Computed values

| Formula | Symmetry | System | Theory | Remark | Result | lab value |
|---|---|---|---|---|---|---|
| orthorhombic NbW2MoS8 | Pmm2, orthorhombic | - | DFT (LDA) | doubtful: it includes the strain energy of another functional's geometry | formation enthalpy -1.19 eV/atom | - |
| monoclinic Ca4GeN4 | P2_1/c, monoclinic | (010) in-plane biaxial strain of +3% | DFT (r2SCAN) | - | a-axis lattice constant 9.509 Å; cell parameter along the b axis 5.941 Å; cell length c 11.44 Å; D_calc 3.314 g/cc; average nearest-neighbor distance 2.128 Å; shortest N nearest-neighbour distance 1.893 Å | Ca4GeN4 (P21/c): a = 9.282, b = 6.043, c = 11.161 Å (on the paper's own axes) |
| hexagonal Sc2ZnSnO6 | P-6m2, hexagonal | - | hybrid DFT (HSE06) | - | calculated band gap 1.66 eV | - |
| AlB3N2As2 | Pmm2 | - | PBE0@PBE | - | calculated band gap 1.44 eV | - |
| trigonal HgS | P3_121, trigonal | - | DFT (PBEsol) | - | average volume per atom 20.5 Å3/atom | volume = 23.55 Å³/atom (diffraction) |
| monoclinic TaMoSe4 | Cm, monoclinic | (100) in-plane biaxial strain of -1% | PBE+D3(BJ) | - | a-axis lattice constant 12.61 Å; cell parameter along the b axis 3.325 Å; cell length c 5.772 Å; D_calc 8.234 g/cc; average nearest-neighbor distance 2.546 Å; shortest Se nearest-neighbour distance 2.538 Å | - |
| GaAs | P63mc | on the lattice of GaP | DFT (PBEsol) | without LO-TO splitting | maximum zone-center phonon frequency (no LO-TO splitting) 304 cm⁻¹ | GaAs (P63mc): highest zone-centre phonon = 267 cm⁻¹ (nanostructure, Raman scattering at room temperature) |
| cubic Na2LiScF6 | Fm-3m, cubic | - | DFT (PBEsol) | - | lowest Γ-point phonon frequency excluding acoustic modes (imaginary reported as negative) -124.2 cm⁻¹ | - |
| rhombohedral LiBiTe2 | R-3m, rhombohedral | - | DFT (PBE) | - | C33 44.80 GPa; C44 16.08 GPa; VRH Poisson's ratio 0.256; longitudinal wave speed cL in a polycrystal 2.864 km/s; aggregate shear-wave velocity VS 1.641 km/s; Debye temperature ΘD from the average sound velocity 174.7 K | - |
| GaAl2PN4 | Pmm2 | - | DFT (LDA) | - | DOS near EF (about ±0.2 eV) 0.161 states/eV per atom | - |
| trigonal PtSeTe | P3m1, trigonal | under 1 GPa pressure | PBE+D3(BJ) | - | average volume per atom 21.4 Å3/atom | - |
| rhombohedral HgZnSeTe | R3m, rhombohedral | -2% [0001] uniaxial strain | PW91 | - | E_strain 2.353 meV atom⁻¹; uniaxial stress (+ tensile, − compressive) -1.365 GPa | - |